Na8CmO6 [P-1, no. 2] / r²SCAN / calculated band gap including spin-orbit coupling 0.27 eV
Hf2Rh5AlB2 [P4/mbm, no. 127] / r²SCAN / (ρλ)_max (worst transport axis) 47.2 ×10⁻¹⁶ Ω m²
C5H3BrOS [P21/c, no. 14] / r2SCAN+rVV10 / electron effective mass for density of states calculations 5.6 m0 / effective density of states in the conduction band at 300 K 3.3e+20 per cm³ / E_CB2 − E_CB1 0.00 eV / m_h* 3.8 m0 / hole density-of-states effective mass 6.1 m0 / N_V (300 K) 3.8e+20 per cm³
Rh6AuGa5 [Cmmm, no. 65] / r²SCAN / reflectivity for light of wavelength 450 nm 50 % / reflectivity for light of wavelength 550 nm 50 % / reflectivity for light of wavelength 633 nm 51 % / reflectivity for light of wavelength 650 nm 51 %
C13H14FNO6 [P-1] / r2SCAN+rVV10 / electron effective mass for density of states calculations 9.9 m0 / effective density of states in the conduction band at 300 K 7.9e+20 per cm³ / E_CB2 − E_CB1 0.14 eV / m_h* 7.1 m0 / hole density-of-states effective mass 6.5 m0 / N_V (300 K) 4.2e+20 per cm³
Mg5Ta3N8 [R-3m, no. 166] / r²SCAN / interband imaginary permittivity ε″ at 0.5 eV 3.8 / interband imaginary permittivity ε″ at 0.75 eV 0.86 / interband imaginary permittivity ε″ at 1 eV 0.27 / interband imaginary permittivity ε″ at 1.25 eV 0.13 / interband imaginary permittivity ε″ at 1.5 eV 0.69 / interband imaginary permittivity ε″ at 2 eV 0.73
Bi4Te3S3 [R3m] / HSE06 / calculated minimum direct band gap 0.73 eV / calculated band gap including spin-orbit coupling 0.00 eV; vs experiment: Bi2Te1.5S1.5 (alloy, R-3m): band gap = 0.2 eV (ARPES at 10-80 K)
MgAuAl [P-62m, no. 189] / r²SCAN / (ρλ)_max (worst transport axis) 12.8 ×10⁻¹⁶ Ω m²
C11H11CdN3O8 [P-1, no. 2] / r2SCAN+rVV10 / elastic modulus c24 3.2 GPa / elastic modulus c25 -2.9 GPa / elastic modulus c26 -11.6 GPa / elastic modulus c34 8.1 GPa / elastic modulus c35 -7.3 GPa / elastic modulus c36 -6.0 GPa
YAcUO6 [P-31c, no. 163] / r²SCAN / ab-plane hole mass 9.4 m0 / m_h* along c 1.7 m0
BaAgP3O9 [P212121] / r²SCAN / calculated minimum direct band gap 3.77 eV
TbTi2Ga4 [I4/mmm, no. 139] / r²SCAN / bulk modulus 102 GPa
Zr9Nb4O3 [P63/mmc, no. 194] / r²SCAN / average net Bader charge per Zr atom 0.85 e / average net Bader charge per Nb atom -0.79 e / average net Bader charge per O atom -1.49 e
La2ScTiS6 [P21/c] / r²SCAN / Curie-Weiss temperature θ_CW 11 K
KTaOI4 [C2, no. 5] / r2SCAN+rVV10 shifted to the HSE06 gap / calculated E_onset − E_g 0.49 eV / absorption threshold for vertical transitions at α = 10 μm⁻¹ 2.38 eV / direct contribution to the absorption coefficient at 589 nm 0.56 per μm / maximum theoretical PV efficiency for a 0.5-micrometer-thick absorber (direct absorption only) 16.3 %
CrNiRh2 [P4/mmm] / r²SCAN / interband imaginary permittivity ε″ at 0.5 eV 76 / interband imaginary permittivity ε″ at 0.75 eV 47 / interband imaginary permittivity ε″ at 1 eV 38 / interband imaginary permittivity ε″ at 1.25 eV 38 / interband imaginary permittivity ε″ at 1.5 eV 37 / interband imaginary permittivity ε″ at 2 eV 42